Calculated properties

Q: What does PBE give for W₂NbTa (#10)?
A: The lattice parameter a is 2.811 Å, the unit-cell parameter b is 4.570 Å, the lattice parameter c is 5.365 Å, the mass per unit volume is 15.68 g/cm³, the ⟨d_NN⟩ is 2.797 Å and the β angle of the conventional unit cell is 99.72 deg.

Task: estimate the PBEsol result for Pb6SSe3Te2 (Pm).
Answer: lattice parameter a 7.576 Å, unit-cell parameter b 4.370 Å, lattice parameter c 10.71 Å, mass per unit volume 8.279 g/cm³, ⟨d_NN⟩ 3.049 Å and β angle of the conventional unit cell 90.07 deg

Q: What does PBE give for GeSiO4 (Cm)?
A: The lattice parameter a is 9.907 Å, the unit-cell parameter b is 10.50 Å, the lattice parameter c is 5.140 Å, the mass per unit volume is 2.382 g/cm³, the ⟨d_NN⟩ is 1.672 Å and the β angle of the conventional unit cell is 120.8 deg.

Q: What does PBEsol give for C49 titanium disilicide (#63)?
A: The lattice parameter a is 3.517 Å, the unit-cell parameter b is 13.35 Å, the lattice parameter c is 3.556 Å, the mass per unit volume is 4.139 g/cm³, the ⟨d_NN⟩ is 2.486 Å and the smallest first-neighbour distance of silicon is 2.394 Å.
Measurements on TiSi2 (Cmcm) find a density of 3.85 g/cm³ (C49, X-ray). Measurements on TiSi2 (Cmcm) find a = 3.55, b = 13.49, c = 3.55 Å (film, X-ray diffraction, on the paper's own axes).

Q: What does PBEsol give for BiLa₂ (#139) (ε_biax = +1.5% in the (001) plane)?
A: The lattice parameter a is 4.694 Å, the lattice parameter c is 18.16 Å, the mass per unit volume is 8.085 g/cm³, the ⟨d_NN⟩ is 3.331 Å, the smallest first-neighbour distance of bismuth is 3.337 Å and the maximum first-shell bond length around bismuth is 3.438 Å.

Q: What does LDA give for cubic perovskite barium titanate?
A: The lattice parameter a is 3.952 Å, the mass per unit volume is 6.274 g/cm³, the ⟨d_NN⟩ is 2.140 Å, the smallest first-neighbour distance of barium is 2.794 Å and the maximum first-shell bond length around barium is 2.794 Å.
When BaTiO3 (Pm-3m) is measured, a = 4.035 Å (298 K, diffraction) and the density is 6.02 g/cm³ (cubic).

Task: estimate the PBEsol result for HfAl₂CaO₆ (#155) (at a pressure of 6 GPa).
Answer: lattice parameter a 5.177 Å, lattice parameter c 12.35 Å, mass per unit volume 6.405 g/cm³, ⟨d_NN⟩ 1.918 Å, smallest first-neighbour distance of oxygen 1.843 Å and maximum first-shell bond length around oxygen 2.037 Å

Task: estimate the r²SCAN result for Pb₂SrBaO₆ (#44).
Answer: lattice parameter a 6.007 Å, unit-cell parameter b 8.461 Å, lattice parameter c 6.059 Å, mass per unit volume 7.930 g/cm³ and ⟨d_NN⟩ 2.254 Å

Q: What does r²SCAN give for Zr2TiPtSi4 (Pm) (-1% biaxial strain in the (100) plane)?
A: The lattice parameter a is 5.294 Å, the unit-cell parameter b is 3.769 Å, the lattice parameter c is 6.433 Å, the mass per unit volume is 6.997 g/cm³, the ⟨d_NN⟩ is 2.530 Å and the smallest first-neighbour distance of silicon is 2.428 Å.

Task: estimate the PBEsol result for ZnB₄Ge (#47) (at a pressure of 6 GPa).
Answer: lattice parameter a 3.020 Å, unit-cell parameter b 3.457 Å, lattice parameter c 5.238 Å, mass per unit volume 5.503 g/cm³, ⟨d_NN⟩ 1.973 Å and smallest first-neighbour distance of zinc 2.449 Å

Task: estimate the rev-vdW-DF2 result for MoSnS₂Se₂ (#156).
Answer: lattice parameter a 3.551 Å, lattice parameter c 12.00 Å, mass per unit volume 5.536 g/cm³ and ⟨d_NN⟩ 2.552 Å

Q: What does PBE give for NiLaBN (#129)?
A: The lattice parameter a is 3.740 Å, the lattice parameter c is 7.498 Å, the mass per unit volume is 7.042 g/cm³, the ⟨d_NN⟩ is 1.899 Å, the smallest first-neighbour distance of lanthanum is 2.541 Å and the maximum first-shell bond length around lanthanum is 3.066 Å.
Experiment gives it a = 3.73 Å.

Q: What does PBE+D3(BJ) give for MoW₃Se₆Te₂ (#156) (ε_biax = -0.75% in the (0001) plane)?
A: The lattice parameter a is 3.308 Å, the lattice parameter c is 26.12 Å, the mass per unit volume is 9.230 g/cm³, the ⟨d_NN⟩ is 2.564 Å, the smallest first-neighbour distance of tungsten is 2.533 Å and the maximum first-shell bond length around tungsten is 2.707 Å.

Task: estimate the PBE result for AgCsO (#139) (relaxed from I4/mmm).
Answer: lattice parameter a 10.42 Å, lattice parameter c 6.298 Å, mass per unit volume 4.991 g/cm³, ⟨d_NN⟩ 2.393 Å and minimum distance from Ag to any other atom 2.071 Å
In experiments on it, a = 10.243, c = 6.168 Å. In experiments on AgCsO (KAgO type, I-4), the density is 5.26 g/cm³ (X-ray density).

Task: estimate the PBEsol result for rhombohedral perovskite AlBiO₃ (ε_biax = -2% in the (0001) plane).
Answer: lattice parameter a 5.267 Å, lattice parameter c 13.43 Å, mass per unit volume 8.771 g/cm³, ⟨d_NN⟩ 1.959 Å, smallest first-neighbour distance of aluminum 1.865 Å and maximum first-shell bond length around aluminum 1.945 Å
Experiment gives unstrained AlBiO3 (perovskite, R3c) a density of 8.201 g/cm³ (from unit-cell volume). Experiment gives unstrained AlBiO3 (trigonal, R3c) a = 5.375, c = 13.393 Å.

Q: What does PBE give for PbBi (C2/m)?
A: The lattice parameter a is 15.91 Å, the unit-cell parameter b is 4.754 Å, the lattice parameter c is 7.425 Å, the mass per unit volume is 9.878 g/cm³, the ⟨d_NN⟩ is 3.196 Å and the β angle of the conventional unit cell is 94.63 deg.